{"compound": "Mg4S2SeTe", "space_group": "P3m1", "system": "neutral Mg vacancy (VMg) (next to 3 S and 1 Te), 32-atom cell, from the pure elements", "method": "PBE", "defect formation energy [eV]": 4.52}
{"compound": "ordered In0.5Al0.5Sb", "space_group": "P3m1", "system": "neutral In vacancy (VIn), 36-atom cell, from the pure elements", "method": "r²SCAN", "remark": "doubtful: it includes the strain energy of another functional's geometry", "defect formation energy [eV]": 2.42}
{"compound": "(110) Fe4Ni3 surface", "space_group": "C2/m", "system": "7.9 Å film", "method": "EAM (force field)", "surface energy [J/m2]": 1.81}
{"compound": "YInN2", "space_group": "R-3m", "system": "neutral interstitial O (O_i), 28-atom cell, from the pure elements", "method": "PBEsol", "defect formation energy [eV]": 0.10}
{"compound": "(001) CsGaS2-mC16 surface", "space_group": "C2/c", "system": "11.0 Å film", "method": "HSE06@PBE", "ionization energy [eV]": 6.00}
{"compound": "Sn2GeSiO8", "space_group": "Cmm2", "system": "neutral interstitial Li (Li_i), 24-atom cell, from the pure elements", "method": "r²SCAN", "defect formation energy [eV]": 0.18}
{"compound": "ordered In0.5Al0.5N", "system": "film, in (11-20) orientation,, about 8 Å thick (on the ordered crystal's own axes), with Ga for the outermost In", "method": "PBEsol", "ionization energy [eV]": 5.65}
{"compound": "pyrite-type OsS2", "space_group": "Pa-3", "system": "Ta-for-Os substitution (TaOs), 25% Ta", "method": "PBE", "remark": "doubtful", "net spin moment of the cell [μB]": 0.105, "largest spin moment on one atom [μB]": 0.030}
{"compound": "InGaAlN3", "space_group": "Cm", "method": "PET-OMat-S (machine-learned potential)", "remark": "without LO-TO splitting", "top optical phonon [cm-1]": 677}
{"compound": "B2 RuTi", "space_group": "Pm-3m", "method": "PET-OMat-S (machine-learned potential)", "volume [Å³/atom]": 14.6, "lab value": "volume = 14.47 Å³/atom (diffraction)"}
{"compound": "MgZn2", "space_group": "Cmcm", "method": "PET-OMat-S (machine-learned potential)", "remark": "doubtful: the cell and its end members may not have kept one structure", "energy of mixing from Zn and Mg in the P63/mmc structure [meV/atom]": -63.04}
{"compound": "(010) AgAl3 surface", "space_group": "P2/c", "system": "11.5 Å film", "method": "LDA", "remark": "doubtful: it includes the strain energy of another functional's geometry", "surface energy [J/m2]": 1.06}
{"compound": "TiGeO4", "space_group": "P63mc", "method": "LDA", "remark": "doubtful: it includes the strain energy of another functional's geometry", "energy of mixing from TiO2 and GeO2 in the P63/mmc structure [meV/atom]": -78.61}
{"compound": "BN", "space_group": "Cmc21", "system": "neutral B vacancy, under -3% of biaxial strain in the (10-10) plane, 32-atom cell", "method": "PBE", "net spin moment of the cell [μB]": 3, "largest spin moment on one atom [μB]": 0.673}
{"compound": "PbSnO2", "space_group": "P4/nmm", "system": "sheet, 1 layer", "method": "r2SCAN+rVV10", "remark": "doubtful", "electron affinity [eV]": 3.14}
{"compound": "Ge3C", "space_group": "P3m1", "system": "(11-20) surface, 3.6 Å film", "method": "PBE", "density of states within about 0.2 eV of the Fermi level [states/eV per atom]": 0.167}